DD-RSH-CAM predicts that scheelite-type MoO<sub>4</sub>Sr (+4.5% biaxial strain in the (100) plane, other dimensions held) has a calculated lowest direct bandgap of 7.223 eV. PBEsol+DMFT predicts that Co2AlSi2 (P-3m1) has a largest paramagnetic-state d-shell local moment at long times of 0.038 μB, a maximum instantaneous local moment of a d shell of 1.285 μB and a ratio of the quasiparticle effective mass to the band mass of 1.184. PBEsol predicts that AsO<sub>4</sub>Sb (I4<sub>1</sub>md, No. 109) (on the lattice of RuAsO4) has a lowest optical phonon frequency at Γ (imaginary shown as negative) of -182.5 cm^-1. OFR2 predicts that CsCl-type InRh has an average DOS within approximately ±0.2 eV of the Fermi level of 0.616 states/eV per atom and a mean magnitude of the group velocity on the Fermi surface of 3.987 10⁵ m/s. MS-PBEl gives AlNi2 (I4/mmm) a calculated band-gap energy of 0.0 eV. HSE06 gives Ag<sub>2</sub>InNi (I4/mmm, No. 139) an average DOS within approximately ±0.2 eV of the Fermi level of 0.322 states/eV per atom. HSE06 predicts that Cs<sub>3</sub>LaS<sub>6</sub>Sc<sub>2</sub> (Cm, No. 8) has a calculated lowest direct bandgap of 3.413 eV. PBEsol+DMFT gives Ni<sub>2</sub>Pt<sub>7</sub> (P-31m, No. 162) (+1.6% biaxial strain in the (11-20) plane) a largest paramagnetic-state d-shell local moment at long times of 0.589 μB, a maximum instantaneous local moment of a d shell of 1.067 μB and a ratio of the quasiparticle effective mass to the band mass of 1.570. TM gives AsB<sub>4</sub>N<sub>2</sub>P (P3m1, No. 156) (at 3 GPa) an average DOS within approximately ±0.2 eV of the Fermi level of 0.090 states/eV per atom. PBEsol predicts that CaCu2SiS4 (I-42m) (remark: without LO-TO splitting) has a highest Γ-point phonon frequency of 511 cm^-1. PBEsol gives AgAu<sub>2</sub>LaZn<sub>2</sub> (P-3m1, No. 164) an intrinsic resistivity at 300 K of 25 μΩ cm. PET-OMat-S (machine-learned potential) predicts that AlAs<sub>2</sub>In<sub>2</sub>P (Cm, No. 8) has an atomic volume of 26 Å3/atom. Hartree-Fock gives LiNiScSi (F-43m, No. 216) (-1.2% biaxial strain in the (001) plane) (remark: without LO-TO splitting) a highest Γ-point phonon frequency of 442 cm^-1. SOGGA11 gives AsNb (I4<sub>1</sub>md, No. 109) (-2.4% biaxial strain in the (100) plane) a strain energy of 16.54 meV per atom and a mean in-plane stress σ<sub>∥</sub> (positive = tensile) of -5.883 GPa. mBEEF predicts that CSZr<sub>2</sub> MAX phase (-3% biaxial strain in the (10-10) plane) has a calculated band-gap energy of 0.0 eV. When unstrained CSZr2 (211 MAX phase, hexagonal, P63/mmc) is measured, the band gap is 0 eV (metallic, no gap). r²SCAN predicts that P<sub>5</sub>Ti<sub>4</sub> (I4/m, No. 87) has an E<sub>f</sub> of -1.0 eV per atom. HLE17 predicts that AuCu2PSe4 (I-42m) has a m<sub>e</sub>* of 0.07 m_e. BLYP gives CuPt<sub>5</sub> (Cmmm, No. 65) an E<sub>f</sub> of -0.1 eV per atom. PET-MAD-S 1.6 (machine-learned potential) gives MoRhV<sub>6</sub> (Cmmm, No. 65) a lowest optical phonon frequency at Γ (imaginary shown as negative) of 167.5 cm^-1. r2SCAN-L gives Ge<sub>2</sub>HfTa<sub>2</sub>Zr (I4mm, No. 107) an atomic volume of 19 Å3/atom. MACE-MPA-0+D3(BJ) (machine-learned potential) predicts that SSb<sub>2</sub>SeTe (P2<sub>1</sub>/m, No. 11) (+3% biaxial strain in the (010) plane) has a lowest optical phonon frequency at Γ (imaginary shown as negative) of 49.89 cm^-1. HSE06 predicts that Cl<sub>2</sub>CsK (R-3m, No. 166) (on the lattice of CsAgCl2) has an average nearest-neighbor distance of 2.884 Å and an average distance from the K site to its 2 nearest neighbors of 2.728 Å. optPBE-vdW gives Hg<sub>4</sub>S<sub>5</sub>Zn (I-4m2, No. 119) (+1% uniaxial strain along [100]) (remark: without LO-TO splitting) a highest Γ-point phonon frequency of 260 cm^-1. r²SCAN predicts that IrNi<sub>2</sub>Ru<sub>3</sub> (P3m1, No. 156) has an isotropic shear modulus μ (Hill approximation) of 131.8 GPa, an isotropic Young's modulus in the Voigt–Reuss–Hill (VRH) scheme of 344.4 GPa, an elastic stiffness constant C<sub>11</sub> of 505.7 GPa, an elastic stiffness constant C<sub>12</sub> of 205.3 GPa, an elastic stiffness constant C<sub>13</sub> of 187.7 GPa and an elastic stiffness constant C<sub>33</sub> of 499.5 GPa.